* LaAgZnGa2 in I-4m2: r2SCAN volume per atom 20.3 A^3/atom
* NbPd2 in Immm: HSE06 volume per atom 15.4 A^3/atom
* YNi2In4 in I4/mmm: PBEsol volume per atom 19.0 A^3/atom
* Al3B2As5 in R3m, +1.2% isotropic strain within the (10-10) plane: MS0 volume per atom 19.6 A^3/atom
* VRh7 in Fm-3m: rev-vdW-DF2 volume per atom 13.6 A^3/atom
* MoW3O12 in Pm, +0.8% biaxial strain in the (001) plane: r2SCAN volume per atom 14.1 A^3/atom
* WRh2Ni in I4/mmm: r2SCAN volume per atom 13.4 A^3/atom
* NiSnF6 in R-3, at a pressure of 5 GPa: PBEsol+U volume per atom 11.5 A^3/atom [measured: NiSnF6 (R-3) at ambient pressure: volume 13.18 Å³/atom (diffraction)]